Computed values

zinc-blende SiC, uniaxial [001] strain of +1.2% by DFT (PBEsol) => static dielectric constant 10 [lab value: unstrained SiC (β, F-43m): static permittivity 9.72 (300 K)]
2H-WSe2 (P63/mmc, hexagonal), (0001) biaxial strain, ε_∥ = +3%, ε_⊥ = 0 by PBE+D3(BJ) (remark: doubtful) => static dielectric constant 13 [lab value: unstrained WSe2 (P63/mmc): static permittivity 9 (along c)]
KLaTi2O6 (Pmm2) by DFT (PBE) => static dielectric constant 263
cubic BP (F-43m, cubic), constrained to the BAs lattice by DFT (PBE) => static dielectric constant 9 [lab value: unstrained BP (cubic, F-43m): static permittivity 11 (298 K)]
tetragonal Cs3BrI2 (P4/mmm, tetragonal) by DFT (PBEsol) => static dielectric constant 8
CaMgAsI (Pmm2) by DFT (PBE) => static dielectric constant 10
cubic Rb2S by DFT (PBE) => static dielectric constant 6
wurtzite AlN (P63mc), +2.4% uniaxial strain along [0001], other dimensions held by DFT (PBEsol) => static dielectric constant 9 [lab value: unstrained AlN (wurtzite, P63mc): static permittivity 9.14 (quoted from earlier experiment)]
hexagonal LiI (P63mc, hexagonal) by DFT (PBEsol) => static dielectric constant 5 [lab value: LiI (Fm-3m): static permittivity 16.85]
alpha-CdIn2Se4 by DFT (PBEsol) (remark: doubtful) => static dielectric constant 12
hexagonal HfC (P63mc, hexagonal) by r2SCAN meta-GGA (remark: doubtful) => static dielectric constant 19
monoclinic CdZn3S3Se (Pm, monoclinic), (001) biaxial strain, ε_∥ = +1.5%, ε_⊥ = 0 by DFT (PBEsol) => static dielectric constant 10
rhombohedral MgZnO2 (R-3m, rhombohedral), uniaxial [0001] strain of -1% by DFT (PBEsol) => static dielectric constant 16
orthorhombic BC2N (Pmm2, orthorhombic), (100) biaxial strain, ε_∥ = -2.25%, ε_⊥ = 0 by DFT (PBE) => static dielectric constant 7
tetragonal Mg3Zn2O5 (I4/mmm, tetragonal) by DFT (PBEsol) => static dielectric constant 15
trigonal MgCdTe2 (P3m1, trigonal) by DFT (PBE) (remark: doubtful) => static dielectric constant 10
rhombohedral KLi6BiO6 (R-3m, rhombohedral), uniaxial [1-100] strain of +1.5% by DFT (PBE) => static dielectric constant 11
trigonal GaAl2N3 (P3m1, trigonal), +3% uniaxial deformation along [0001], cell otherwise fixed by DFT (PBEsol) => static dielectric constant 9
GaP (R-3m) by DFT (PBE) (remark: doubtful) => static dielectric constant 14 [lab value: GaP (zincblende, F-43m): static permittivity 11.1 (300 K)]
rhombohedral Sc2InAlN4 (R-3m, rhombohedral), uniaxial [0001] strain of +2% by DFT (PBEsol) => static dielectric constant 39
α-GaN by r2SCAN meta-GGA => static dielectric constant 10 [lab value: static permittivity 9 (300 K)]
wurtzite LiF, -1% equibiaxial strain in (0001) by DFT (PBEsol) => static dielectric constant 4 [lab value: unstrained LiF (NaCl type, Fm-3m): static permittivity 9.2]
tetragonal HfZrO4 (P4/mmm, tetragonal) by r2SCAN meta-GGA => static dielectric constant 37 [lab value: Hf0.5Zr0.5O2 (alloy, mixed orthorhombic/tetragonal): static permittivity 61 (298 K, 10 nm ALD film, oxygen-deficient (0.1 s ozone dose), 1 kHz, zero bias, small-signal capacitance)]
hexagonal MgS (P63mc, hexagonal), -0.75% equibiaxial strain in (11-20) by DFT (PBEsol) => static dielectric constant 7 [lab value: unstrained MgS (rock salt, Fm-3m): static permittivity 11]